Simulation summary

Task: estimate the HSE06 result for RuNiSi (Pnma).
Answer: volume 11.7 Å³/atom

Task: estimate the r²SCAN+rVV10 result for a neutral Mo vacancy (next to 1 Co, 10 Mo and 3 Ti) in TiMo6Co (C2/m) (24-atom cell).
Answer: density of states within about 0.4 eV of the Fermi level 0.835 states/eV per atom, spin polarisation near the Fermi level 7.74 %, net spin moment of the cell 6.298 μB and largest spin moment on one atom 1.848 μB

Task: estimate the r2SCAN result for a Bi-on-Pb substitution in PbB2ZrO6 (R-3) (on 1 of 7 sublattice sites).
Answer: net spin moment of the cell 1 μB and largest spin moment on one atom 0.355 μB

Q: What does TM give for a neutral He interstitial in CaNi2RuO6 (R3) (40-atom cell, from the pure elements) (remark: doubtful: it includes the strain energy of another functional's geometry)?
A: The defect formation energy is 1.64 eV.

Q: What does r2SCAN give for NbRh2Zn (I4/mmm)?
A: The lattice constant a is 4.083 Å, the lattice constant c is 6.987 Å, the density is 10.38 g/cm³, the mean distance to the nearest neighbour is 2.687 Å and the shortest distance between two atoms is 2.687 Å.

Q: What does PBEsol give for Ga substituting for Si in AgCuZnSiTe4 (I-4) (1 in 4)?
A: The substitution energy is -0.72 eV.

Task: estimate the DD-r²SCANH result for Mg substituting for Hf in SrHfO3 (Pnma) (1 in 8).
Answer: calculated widest gap near the Fermi level 4.773 eV, calculated gap between filled and empty levels 1.452 eV, net spin moment of the cell 2 μB and largest spin moment on one atom 0.700 μB
As measured, SrHfO3 (Pnma) has a band gap of 6.1 eV (film, spectroscopic ellipsometry).

Q: What does PBEsol give for Li3Cu2O4 (C2/m) (remark: doubtful)?
A: The spin polarisation near the Fermi level is 41.60 %.

Task: estimate the r²SCAN+rVV10 result for an Au-on-Al substitution in AlN (aluminium nitride) (F-43m) (on 1 of 16 sublattice sites).
Answer: substitution energy 8.35 eV

Task: estimate the HSE06+D3 result for a 2D slab of Sb2STe2 (Pm) (2-layer stack) (remark: doubtful).
Answer: hole mass (harmonic mean over directions) 0.888 m_e

Task: estimate the r2SCAN result for a thin film exposing the (11-20) face of LaAg2Zn (thickness t ≈ 11 Å (ordered-cell indices), Cu substitution at the outermost Ag sites).
Answer: work function 3.37 eV

Q: What does PBEsol give for a neutral H-site vacancy in K4H3F (Pm-3m) (32-atom supercell, elemental reference states)?
A: The defect formation energy is 1.12 eV.